First-principles data

the Na₂LiRh₃O₆(010) surface (C2/m, no. 12) (film 4.7 angstroms in thickness) was studied in revPBE, where its computed band gap equals 0.00 eV. Measurements on bulk LiInTe2 (chalcopyrite, I-42d) find a band gap of 1.46 eV. the lithium indium telluride(11-20) surface (P3m1, no. 156) (film 6.8 angstroms in thickness) was studied in DFT (PBEsol), where its computed band gap equals 1.25 eV. SnPbSi₂Ge₄ (Pm, no. 6) was studied in r2SCAN meta-GGA, where its computed band gap equals 0.00 eV. Within HSE03, SnPb₃Se₄ (Pm-3m, no. 221) is found to have a computed band gap of 0.00 eV. Within HSE06@PBE, Cs₂Pb₂Cl₅F (Amm2, no. 38) is found to have a computed band gap of 3.30 eV. A 2D slab of WSeTe (P6₃mc, no. 186) (1-layer-thick film) was studied in DFT-LDA, where its computed band gap equals 1.28 eV. The (010) surface of TaNbAsP (Pc) (9.6 Å film) was studied in r2SCAN meta-GGA (remark: doubtful: the gap is so narrow that the bands may be crossed or inverted), where its computed band gap equals 0.07 eV. Measurements on CaTe (Fm-3m) find an optical gap of 4.1 eV. Within HSE06 hybrid DFT, rocksalt calcium telluride (Fm-3m, no. 225) is found to have a computed band gap of 2.25 eV.